Calculated properties

[PET-OMat-S (machine-learned potential)] Ru2AuGa4 in I4/mmm (remark: without LO-TO splitting): ω_max(Γ) = 233 cm^-1
[PET-MAD-S 1.6+D3(BJ) (machine-learned potential)] monoclinic Hf3S5Se in Cm (remark: without LO-TO splitting): ω_max(Γ) = 326 cm^-1
[GGA-PBEsol] orthorhombic ZrGeO4 in Cmmm (remark: without LO-TO splitting): ω_max(Γ) = 781 cm^-1 [measured: ZrGeO4 (I41/a): highest zone-centre phonon 802 cm⁻¹ (powder, Raman spectroscopy)]
[WC] cubic intermetallic VFe3 in Pm-3m (remark: doubtful; without LO-TO splitting): ω_max(Γ) = 341 cm^-1